DFT results

According to r²SCAN, SrCu2Sb2 [P4/nmm] has a D(E) averaged from about 0.4 eV below to about 0.4 eV above EF of 0.284 states/eV per atom. According to PBEsol, Ni2MnIn [Fm-3m] has an a-axis length of 5.956 Å, a density of 9.028 g/cm^3, a mean nearest-neighbor separation of 2.579 Å and a minimum atomic pair distance r_min of 2.579 Å. Experiment gives it a = 6.067 Å (L2_1 Heusler, cubic, 293 K, X-ray diffraction). At the PBE level, the α-manganese sulfide (0 0 1) surface [Fm-3m] (d_slab = 5.1 Å) (remark: not the ground state) shows a theoretical band gap of 0.0 eV. At the MACE-MPA-0 (machine-learned potential) level, neutral interstitial lanthanum in LaCe2O3 [P-3m1] (24-atom cell, chemical potentials of the pure elements) shows a ΔEf of 7.0 eV. According to PBE+D3(BJ), As substituting for Se (site 2 of 3) in SnPt2Se6 [P-3m1] (1 in 24) has a D(E) averaged from about 0.4 eV below to about 0.4 eV above EF of 0.212 states/eV per atom. At the MACE-MPA-0 (machine-learned potential) level, the tantalum nitride (10-10) surface [P-62m] (d_slab = 16.3 Å) shows a surface energy γ of 1.7 J m-2. At the PBE+D3(BJ) level, a sheet of PbF4 [I4/mmm] (1 layer) shows a VBM depth below vacuum of 10.5 eV. According to PBEsol, ScGaO3 [Cm] has a volume of 11 Å^3/atom.